First-principles data

Calculations on thallium chromium sulfide (TlCrS2) [R3m, No. 160] with DFT (r2SCAN) yield a bulk elastic modulus of 64 GPa. With DFT (PBEsol), we obtain for AlB2-type TaB2 [P6/mmm] a calculated bandgap energy of 0.00 eV. Experiment gives TaB2 (P6/mmm) a band gap of 0 eV (metallic, no gap). Calculations on ordered Ba0.8Sr0.2O [I4/m, No. 87] with diffusion Monte Carlo on cohesion (with LDA's fixed nodes, against r2SCAN) yield a change in cohesive energy on going from DFT to diffusion QMC of -0.06 eV/atom. With r2SCAN+DMFT at 600 K with a fixed double counting, paramagnetic, we obtain for intermetallic Co7Pd [P-6m2, No. 187] a band gap of the paramagnetic state from DMFT of 0.0 eV, a DMFT instantaneous local magnetic moment of 1.61 Bohr magnetons and a long-time local moment from DMFT of 0.81 Bohr magnetons. With r2SCAN+U, we obtain for magnesium nickel manganese oxide (Mg3Ni3MnO8) [R-3m, No. 166] a bulk elastic modulus of 168 GPa. With r2SCAN+U, we obtain for lithium vanadium oxide (LiV4O10) [Pmn21, No. 31] a calculated smallest direct band-gap energy Eg,dir of 0.54 eV. With DFT (r2SCAN), we obtain for intermetallic MgPt7 [Fm-3m, No. 225] a density of 18.95 g/cc, a decomposition energy (negative if stable) of -18 meV atom⁻¹, a cohesive energy of 5.51 eV/atom and an electronic DOS g(EF) of 1.14 per eV per atom. Calculations on titanium iridium oxide (Ti3IrO) [Cmcm, No. 63] with DFT (r2SCAN) yield a cell volume per atom of 13.4 Å3/atom. With DFT (r2SCAN), we obtain for the (11-20) face of intermetallic YNi4Ga6 [P-6m2, No. 187] (spin-restricted) an E_surf of 1.36 J/m^2. With DFT (r2SCAN), we obtain for the (010) face of BaGa2SiS6 [P1, No. 1] an E_surf of 0.41 J/m^2. Calculations on n = 3 Ruddlesden–Popper Sr4Ti3O10 with hybrid DFT (HSE06) yield a calculated bandgap energy of 3.36 eV. Measurements on Sr4Ti3O10 (I4/mmm) find a band gap of 3.39 eV (film, 49.3 nm, in the basal plane, ellipsometry and reflectivity). With r2SCAN+rVV10, we obtain for sodium tin sulfide (NaSnS2) [R-3m, No. 166] a bulk elastic modulus of 49 GPa.